First-principles data

Sr3Al2O6 in I4/mmm, -2.4% biaxial strain in the (100) plane | DFT (r2SCAN) | volume: 12.6 Å³ per atom
Hg2Cd2S2TeSe in Cm, R3m configuration | PET-OMAD-S (machine-learned potential) | volume: 28.1 Å³ per atom
lead zinc sulfide PbZnS2 in P3m1 | PET-MAD-S 1.6 (machine-learned potential) | volume: 26.3 Å³ per atom
C9H5N in P-1 | HSE06+D3(BJ) | volume: 11.2 Å³ per atom [measured: volume = 11.57 Å³/atom (173 K, diffraction)]
lead magnesium sulfide PbMgS2 in P3m1 | AM05 | volume: 28.9 Å³ per atom
Hf2CrZn intermetallic in P4/mmm | hybrid DFT (HSE06) | volume: 17.6 Å³ per atom
Ba3SSe2 in P-3m1 | DFT (LDA) | volume: 33.2 Å³ per atom
In3As2Sb in Immm, +2% (001) biaxial strain | HISS | volume: 24.8 Å³ per atom
cobalt palladium germanide Co6PdGe4 in P3m1 | DFT-PBEsol | volume: 12.6 Å³ per atom
nickel(III) phosphate in I41md | DFT-PBEsol | volume: 8.4 Å³ per atom
Ag2HgSnTe4 in Pmm2 | DFT-PBEsol | volume: 33.0 Å³ per atom
SnBiSe2 in P21/m | SevenNet-l3i5 (machine-learned potential) (remark: doubtful: it relaxed to a cell whose proportions differ from the given one's by over 8%) | volume: 27.9 Å³ per atom
AgTeS2 in Pmn21, at a pressure of 1 GPa | MACE-MPA-0 (machine-learned potential) (remark: doubtful: it relaxed to a cell whose proportions differ from the given one's by over 8%) | volume: 25.5 Å³ per atom
iron nitride Fe3N2 in I4/mmm, magnetic moments reversed on every other (110) plane | MS-B86bl | volume: 9.6 Å³ per atom
InAlTe2 in Cm | DFT-PBEsol | volume: 29.7 Å³ per atom
GaAl4P2As3 in R3m | GFN1-xTB (tight binding) | volume: 21.9 Å³ per atom
tantalum molybdenum oxide Ta2MoO8 in Cmm2, +1.6% (100) biaxial strain | SevenNet-l3i5 (machine-learned potential) | volume: 14.6 Å³ per atom
HgZn4S2Se3 in R3m | SevenNet-l3i5 (machine-learned potential) | volume: 23.6 Å³ per atom
Mg2HgZnSeTe3 in Pmm2 | DFT-PBEsol | volume: 30.6 Å³ per atom
Pt4Cu3AgBi8 in P-3m1 | MACE-MPA-0 (machine-learned potential) | volume: 23.3 Å³ per atom
H8P2ClF in F-43m | WC | volume: 10.4 Å³ per atom
magnesium cadmium tungsten nitride MgCd2WN4 in I-42m | WC | volume: 14.5 Å³ per atom
ZnPd2In intermetallic in P63/mmc | DFT-PBEsol | volume: 17.0 Å³ per atom
silver cadmium aluminum selenide AgCd2AlSe4 in Amm2 | DFT (r2SCAN) | volume: 27.1 Å³ per atom
AgCuHgGeTe4 in I-4 | DFT (r2SCAN) | volume: 30.4 Å³ per atom
MnMoIr6 intermetallic in P-6m2, all spins aligned parallel | DFT-PBEsol | volume: 13.9 Å³ per atom
Fe2Mo intermetallic in P63/mmc, +0.75% (11-20) biaxial strain | EAM (force field) | volume: 13.3 Å³ per atom
Pt3Al intermetallic in I4/mmm | PET-OMAD-S (machine-learned potential) | volume: 14.7 Å³ per atom
Ga2Al2Se3S in P3m1, at a pressure of 3 GPa | rev-vdW-DF2 | volume: 22.4 Å³ per atom
Sc8AsP5Te2 in Immm | SevenNet-l3i5 (machine-learned potential) | volume: 20.6 Å³ per atom
Cd3GeS3Te in Amm2, -1.5% biaxial strain in the (001) plane | PET-OMAD-S (machine-learned potential) | volume: 25.1 Å³ per atom
elemental phosphorus in R-3m | HSE06+D3 | volume: 28.5 Å³ per atom [measured: P (Cmce): volume = 19.03 Å³/atom (293 K, diffraction)]